First-principles data

[hybrid DFT (HSE06)] MgGa2GeO6 (No. 146), cell parameters taken from MgGa2SnO6: computed band gap = 4.1 eV
[hybrid DFT (HSE06)] magnesium cadmium mercury sulfide (MgCdHg2S4) (No. 6): computed band gap = 1.7 eV
[hybrid DFT (HSE06)] Cs2KRbAu4Se4 (No. 44): computed band gap = 2.6 eV
[hybrid DFT (HSE06)] LuZnPO (No. 166), -2.4% [1-100] uniaxial strain: computed band gap = 1.6 eV
[TPSSh] CuAgIn2Se2Te2 (P1), +0.75% shear strain between [010] and [100]: computed band gap = 0.6 eV
[hybrid DFT (HSE06)] Al5P2As2Sb (No. 119), cell parameters taken from Ga5P2As2Sb: computed band gap = 1.5 eV
[PBE0] CaFeOS (P21): computed band gap = 3.8 eV; vs measured: CaFeOS (polar hexagonal layered, CaZnOS type, P63mc): band gap 1.43 eV (powder, diffuse reflectance UV-visible spectroscopy)
[GW (G0W0@r²SCAN)] SiGeTe2I2 (P-1): computed band gap = 1.6 eV
[rMS-RPBEl] magnesium silicide (Mg2Si3) (No. 58): computed band gap = 0.0 eV
[rev-vdW-DF2] Hg6S5Se (No. 157): computed band gap = 0.0 eV
[hybrid DFT (HSE06)] InGa3P3Sb (No. 6), +4.5% [010]/[100] shear strain: computed band gap = 0.5 eV
[SCAN] ZnO2 (Pa-3), -1.5% biaxial strain in the (001) plane: computed band gap = 2.8 eV; vs measured: ZnO2 (Pa-3): band gap 4.6 eV (nanostructure, optical absorption)
[hybrid DFT (HSE06)] GaSb3As4 (P-3m1): computed band gap = 0.0 eV
[hybrid DFT (HSE06)] trilithium niobate (Li3NbO4) (No. 139), biaxially strained by -0.75% in the (110) plane: computed band gap = 2.7 eV
[hybrid DFT (HSE06)] Fr2KBiH2F4 (No. 139): computed band gap = 3.2 eV
[DFT (r2SCAN)] NaN3 (C2/m): computed band gap = 4.5 eV
[SCAN0] Ag2SiS3 (No. 36): computed band gap = 3.3 eV
[DFT-PBEsol] Cd2Zn3S2Se3 (R3m), +2% biaxial strain in the (11-20) plane: computed band gap = 0.5 eV
[HSEsol] γ-indium(II) selenide, ε_biax = -3% in the (0001) plane, all other strains zero: computed band gap = 1.5 eV; vs measured: unstrained InSe (rhombohedral, R3m): band gap 1.32 eV (indirect)
[BEEF-vdW] molybdenum titanium telluride (Mo2TiTe6) (No. 12): computed band gap = 0.0 eV
[hybrid DFT (HSE06)] strontium hafnium oxide (SrHfO3) (No. 148): computed band gap = 6.2 eV; vs measured: SrHfO3 (cubic perovskite, Pm-3m): band gap 6.1 eV
[DFT-PBEsol] Y-La compound YLa (No. 164): computed band gap = 0.0 eV; vs measured: YLa (phase not stated): band gap 0 eV (a metal, no gap)
[hybrid DFT (HSE06)] Cs2Pb2Cl5Br (No. 38): computed band gap = 3.0 eV
[AK13] zirconium tin nitride (ZrSn2N4) (No. 160): computed band gap = 1.5 eV